According to r²SCAN, orthorhombic FeHgGe2O6 (C222) has a largest on-site spin moment of 3.710 μ_B.
In the lab, unstrained InSbNi2O6 (trigonal corundum-related Ni3TeO6 type, R3) shows an ordered moment of 1.89 μB (for Ni, 1.7 K, neutron powder diffraction). According to PBE+U, rhombohedral InSbNi2O6 (R3) ((0001) plane strained biaxially by -1%) has a largest on-site spin moment of 1.682 μ_B.
In experiments on Ga4Mn (Im-3m), the ordered moment is 0.8 μB (cubic PtHg4 type, for Mn, 1.5 K, neutron powder diffraction). According to DFT-LDA, cubic Ga4Mn (Im-3m) has a largest on-site spin moment of 0.860 μ_B.
In experiments on VCrO4 (Cmcm), the ordered moment is 2.1 μB (for Cr, 4.2 K). According to SCAN, orthorhombic VCrO4 has a largest on-site spin moment of 2.764 μ_B.